Calculated properties

| Compound | Symmetry | System | Functional | Result | expt. |
|---|---|---|---|---|---|
| orthorhombic PbNb$_{6}$S$_{16}$ | Amm2 | at 2 GPa | r2SCAN | a-axis length 4.674 Å; unit-cell parameter b 12.66 Å; unit-cell edge length c 17.19 Å; mass density 4.171 g/cm3; mean nearest-neighbour distance 2.382 Å; shortest Pb–neighbor distance in the first coordination shell 2.959 Å | - |
| orpiment (arsenic(III) sulfide) | - | -1% biaxial strain in the (010) plane | r²SCAN+D3(BJ) | a-axis length 4.237 Å; unit-cell parameter b 9.653 Å; unit-cell edge length c 12.05 Å; mass density 3.530 g/cm3; mean nearest-neighbour distance 2.262 Å; shortest S–neighbor distance in the first coordination shell 2.247 Å | As2S3 (monoclinic layered orpiment, P21/c): a = 4.22, b = 9.57, c = 11.46 Å (powder XRD, on the paper's own axes); unstrained As2S3 (orpiment, P21/c): density = 3.459 g/cm³ |
| orthorhombic CsMg$_{3}$ZnPAs$_{2}$ | Pmm2 | -0.5% biaxial strain in the (010) plane | r2SCAN | a-axis length 4.254 Å; unit-cell parameter b 4.436 Å; unit-cell edge length c 10.63 Å; mass density 3.741 g/cm3; mean nearest-neighbour distance 2.725 Å; shortest Zn–neighbor distance in the first coordination shell 2.483 Å | - |
| orthorhombic Ti$_{2}$Cr$_{2}$CN$_{3}$ | Cmm2 | - | r2SCAN | a-axis length 4.219 Å; unit-cell parameter b 4.222 Å; unit-cell edge length c 8.378 Å; mass density 5.648 g/cm3; mean nearest-neighbour distance 2.050 Å; shortest Cr–neighbor distance in the first coordination shell 2.008 Å | - |
| trigonal SnPtS$_{3}$Te | P3m1 | -1.6% uniaxial strain along [11-20] | r²SCAN+rVV10 | a-axis length 3.689 Å; unit-cell edge length c 11.78 Å; mass density 6.503 g/cm3; mean nearest-neighbour distance 2.544 Å; shortest Pt–neighbor distance in the first coordination shell 2.413 Å; largest Pt–ligand distance in the first coordination shell 2.432 Å | - |
| monoclinic Cd$_{5}$Hg$_{2}$STe$_{6}$ | Cm | +2.4% biaxial strain in the (001) plane | HSE06 | a-axis length 15.53 Å; unit-cell parameter b 4.690 Å; unit-cell edge length c 13.28 Å; mass density 6.064 g/cm3; mean nearest-neighbour distance 2.778 Å; shortest Te–neighbor distance in the first coordination shell 2.838 Å | - |
| monoclinic PdAu$_{2}$F$_{5}$ | C2/m | - | r²SCAN+D3(BJ) | a-axis length 6.591 Å; unit-cell edge length c 4.199 Å; mass density 8.114 g/cm3; mean nearest-neighbour distance 2.039 Å; lattice parameter β (conventional cell) 121.6 degrees | - |
| orthorhombic Ag$_{2}$CuAl$_{5}$ | Cmmm | -2.25% biaxial strain in the (010) plane | r2SCAN | a-axis length 5.437 Å; unit-cell parameter b 16.09 Å; unit-cell edge length c 2.771 Å; mass density 5.672 g/cm3; mean nearest-neighbour distance 2.697 Å; shortest Al–neighbor distance in the first coordination shell 2.679 Å | - |